- alpha-NiS (P63/mmc, No. 194), -2.4% axial strain along [1-100] at fixed cross-section: PBEsol electron-phonon coupling constant λ 0.712, electrons' mean free path at 300 K 3.280 nm
- rhombohedral GeC (R-3m, No. 166), ε_biax = +1.2% in the (0001) plane: PBEsol on HSE06 bands + SOC electron mobility at 300 K (mean over directions) 358.6 cm²/(V s), electron mobility at 300 K (in the strained plane, on average) 303.9 cm²/(V s)
- orthorhombic TiPt2 (Cmmm, No. 65): PBEsol density 16.28 g/cm³, mean distance to the nearest neighbour 2.717 Å, lattice constant a 3.910 Å, lattice constant b 11.83 Å, lattice constant c 3.863 Å, mean distance from the Pt site to its 12 nearest neighbours 2.760 Å
- trigonal CaMg2Bi2 (P-3m1, No. 164): PBEsol bulk modulus 38 GPa [measured: bulk modulus = 36 GPa (resonant ultrasound spectroscopy)]
- NaTl-type LiGa: PBEsol density 4.373 g/cm³
- hexagonal ScAgO2 (P63/mmc, No. 194): LDA electron effective mass 0.59 m_e
- cubic RbK3I4 (Pm-3m, No. 221): PET-OMAD-S (machine-learned potential) shear modulus (Hill average) 5.17 GPa, Young's modulus (Hill average) 13.39 GPa, highest zone-centre vibration of the computed cell 91.37 cm⁻¹, energy of mixing from KI and RbI in the Fm-3m structure 4.470 meV/atom, Poisson's ratio (Hill average) 0.296, longitudinal speed of sound in a polycrystal 2.320 km/s
- rock-salt BaSe (Fm-3m, No. 225), under 4 GPa pressure: PBEsol bulk modulus 58 GPa [measured: BaSe (Fm-3m) at ambient pressure: bulk modulus = 41.5 GPa]
- tetragonal CsZnPS4 (I-4, No. 82): PET-OMat-S+D3(BJ) (machine-learned potential) volume 29.3 Å³/atom
- trigonal HfTi2CN2 (P3m1, No. 156): PBEsol density of states within about 0.2 eV of the Fermi level 0.352 states/eV per atom, shear modulus (Hill average) 191.3 GPa, Young's modulus (Hill average) 466.1 GPa, elastic constant C11 520.2 GPa, elastic constant C12 136.8 GPa, elastic constant C13 167.0 GPa
- Na2MgZnAs2 (P-4m2): PBEsol calculated band gap 0.52 eV
- hexagonal LiGaSb (P63/mmc, No. 194): WC calculated band gap 0.00 eV
- 3R-CuAlO2: LDA volume 9.7 Å³/atom [measured: volume = 10.04 Å³/atom (diffraction)]
- InAlO3 (R3m), -0.5% biaxial strain in the (0001) plane: PET-OMAD-S+D3(BJ) (machine-learned potential) mean lattice thermal conductivity at 300 K 31.83 W/(m K), lattice thermal conductivity across the c axis at 300 K 34.32 W/(m K), lattice thermal conductivity along the c axis at 300 K 26.85 W/(m K), mean lattice thermal conductivity at 300 K with a single isotope of each element 31.89 W/(m K)
- rhombohedral InGaN2 (R-3m, No. 166), biaxially strained by -3% in the (0001) plane, cell otherwise fixed: PBEsol calculated smallest direct gap 0.880 eV [measured: In0.5Ga0.5N (alloy, wurtzite, P63mc): band gap = 1.75 eV (film, 295 K, optical absorption)]
- laurite (RuS2): PET-OMAD-S (machine-learned potential) bulk modulus 173 GPa
- TiAl2Ru3 (P4/mmm): r2SCAN volume 13.7 Å³/atom
- gamma-TiAl (P4/mmm), -2.4% uniaxial strain along [110], other dimensions held: PBEsol density of states within about 0.2 eV of the Fermi level 0.898 states/eV per atom, mean Fermi velocity 3.743 10⁵ m/s, Drude plasma energy (mean over directions) 5.071 eV, resistivity times mean free path, ρλ (mean over directions) 8.359 10⁻¹⁶ Ω m², energy relative to the unstrained cell 4.821 meV/atom, uniaxial stress, positive in tension -4.153 GPa
- L12 Pd3Sn (Pm-3m): rev-vdW-DF2 bulk modulus 149 GPa
- rock-salt AgBr: PBE+D3(BJ) volume 23.8 Å³/atom [measured: volume = 24.04 Å³/atom (diffraction)]
- LiF: PET-MAD-S 1.6 (machine-learned potential) mean lattice thermal conductivity at 300 K 14.14 W/(m K), mean lattice thermal conductivity at 300 K with a single isotope of each element 14.23 W/(m K) [measured: thermal conductivity = 11 W/(m K)]
- InP: PBEsol bulk modulus 67 GPa [measured: bulk modulus = 72.47 GPa]
- tetragonal TaNbN (P4/nmm, No. 129): PBE density of states within about 0.2 eV of the Fermi level 0.604 states/eV per atom
- defect chalcopyrite CdGa2S4 (I-4, No. 82), under 3 GPa pressure: PET-OMAD-S (machine-learned potential) volume 20.8 Å³/atom [measured: CdGa2S4 (I-4) at ambient pressure: volume = 22.37 Å³/atom (diffraction)]
- hexagonal close-packed Re, ε_biax = +1.2% in the (0001) plane: r2SCAN density of states within about 0.2 eV of the Fermi level 0.811 states/eV per atom, mean Fermi velocity 4.832 10⁵ m/s, energy relative to the unstrained cell 9.911 meV/atom, mean in-plane stress, positive in tension 8.395 GPa
- SnGe4C (I-4m2): r2SCAN volume 20.6 Å³/atom
- orthorhombic OsSe2 (Pnnm, No. 58): SCAN formation energy -0.21 eV/atom [measured: OsSe2 (Pa-3): formation enthalpy = -136 kJ/mol (powder, 298 K, torsion effusion decomposition pressures)]
- W, ε_biax = -2% in the (001) plane: r2SCAN calculated band gap 0.00 eV [measured: unstrained W (Im-3m): band gap = 0 eV (a metal, no gap)]
- CaO, under 10 GPa pressure: PBEsol lattice constant a 4.653 Å, density 3.698 g/cm³, mean distance to the nearest neighbour 2.326 Å, shortest distance from O to its first shell of neighbours 2.326 Å, longest distance from O to its first shell of neighbours 2.326 Å, change in volume -7.089 % [measured: CaO (Fm-3m) at ambient pressure: a = 4.81 Å (powder, X-ray diffraction); CaO (lime, cubic, Fm-3m) at ambient pressure: density = 3.4 g/cm³]
- Na2Te (Fm-3m): AM05 electron effective mass 0.22 m_e
- MgGeO2 (R-3m), on the lattice of MgGeN2: PBE electron effective mass 0.49 m_e
- trigonal SrGaGeH (P3m1, No. 156), ε_biax = +1% in the (0001) plane: PBEsol on HSE06 bands + SOC electron mobility at 300 K (mean over directions) 208.9 cm²/(V s), electron mobility at 300 K (in the strained plane, on average) 285.2 cm²/(V s), electron mobility at 300 K (normal to the strained plane) 56.44 cm²/(V s), hole mobility at 300 K (mean over directions) 378.2 cm²/(V s), hole mobility at 300 K (in the strained plane, on average) 430.5 cm²/(V s), hole mobility at 300 K (normal to the strained plane) 273.4 cm²/(V s)